Formula, Symmetry, System, Theory, Result, experiment
Hg1 S2 Tl2, #55, -, "r²SCAN+rVV10, averaged at 300 K", mean hole mass 1.29 mₑ, -
inverse perovskite Ba3PbO, Pm-3m, -, r²SCAN+rVV10, volume 32 Å³ per atom, volume 32.54 Å³/atom (diffraction)
Cl1 Hg1 I1, #8, -, rev-vdW-DF2, energy of formation -0.5 eV per atom, -
Nd1 Sb1 Te3 Y1, #25, -, r²SCAN+rVV10, "spin polarisation of the current, negative for the minority spin 0.0 %; root-mean-square Fermi velocity 14.18 10⁵ m/s; lowest plasma frequency of any direction 0.56 eV; resistivity times mean free path 29.8 10⁻¹⁶ Ω m²; resistivity times mean free path, along the best axis 19.6 10⁻¹⁶ Ω m²; highest plasma frequency of any direction 6.00 eV", -
Al1 La2 O6 Rh1, #148, temperature: 300, Boltzmann equation in PET-MAD (on a structure that the potential relaxed and DFT didn't), free path beyond which half of the heat is carried at 300 K by the Boltzmann equation in a learned potential 2.6 nm, -
Al1 Cu1 Zn1, #189, -, DFT-PBE, density 6.06 g/cm³; energy above competing phases 76 meV/atom; cohesive energy 2.76 eV/atom; states at Fermi level 0.28 per eV per atom, -
Ba2Bi, I4/mmm, -, r²SCAN+rVV10, share of sunlight that a flat surface absorbs 66 %; plasmonic quality −ε1/ε2 at 633 nm 0.00; reflectance at 633 nm 37 %, -
As1 La1 Mg1 Sb1, #129, -, DFT-r2SCAN, net moment 0.0 μB per atom, -
In4 Ni1 Sr1, #63, -, DFT-r2SCAN, resistivity at 300 K 17 μΩ cm, -
BeCrO4 (beryllium chromate), #82, -, "r²SCAN, averaged at 300 K", mean hole mass 5.62 mₑ, -
AlTi4N3 MAX phase, -, -, DFT-r2SCAN, "spin polarisation of the current, negative for the minority spin 0.0 %; lowest plasma frequency of any direction 1.66 eV; highest plasma frequency of any direction 1.78 eV; resistivity times mean free path 53.9 10⁻¹⁶ Ω m²; resistivity times mean free path, along the best axis 51.0 10⁻¹⁶ Ω m²; resistivity times mean free path, along the worst axis 55.4 10⁻¹⁶ Ω m²", -
Ge2 La1 Re4, #141, -, DFT-r2SCAN, net moment 0.0 μB per atom, -
H3 Li1 Mg1, #33, -, "r²SCAN, of the electrons alone, at long wavelengths", refractive index 1.939; birefringence 0.012, -
Br4 Li2 Mg1, #121, -, r²SCAN+rVV10, energy of formation -1.7 eV per atom, -
B2 Ir5 Sc2 Si1, #127, -, DFT-r2SCAN, density 13.94 g/cm³; energy above competing phases -24 meV/atom; cohesive energy 7.00 eV/atom; states at Fermi level 0.24 per eV per atom, -
SiO2 (silica), #31, -, r²SCAN+rVV10, volume 15 Å³ per atom, SiO2 (P3221): volume 12.56 Å³/atom (diffraction)
I8 Sn1 Sr3, #166, -, DFT-r2SCAN, electronic permittivity 3.97, -
Sr2WO5, Pna21, -, DFT-r2SCAN, electronic permittivity by r2SCAN 4.05, -
Ba2PbHfO6, R-3, -, DFT-HSE06, computed band gap 4.0 eV, -
CrOsAs4, P2/m, -, DFT-r2SCAN, mean electron mass 1.01 electron masses, -
H1 I2 Y1, #194, -, derived from HSE06 and from r²SCAN's bands with HSE06's correction to the gap (with spin-orbit coupling), computed band gap with spin-orbit coupling 3.50 eV, -
HgZrV2O8, I-4, -, DFT-r2SCAN, volume 11 Å³ per atom, -
reidite-type hafnium silicate, -, -, DFT-r2SCAN, density 7.71 g/cm³; energy above competing phases 71 meV/atom; cohesive energy 7.11 eV/atom, density 7.76 g/cm³ (scheelite type)
F1 Sb1 Se2 Sr1, #129, -, r²SCAN+rVV10, density 5.36 g/cm³; energy above competing phases -9 meV/atom; states at Fermi level 0.01 per eV per atom, -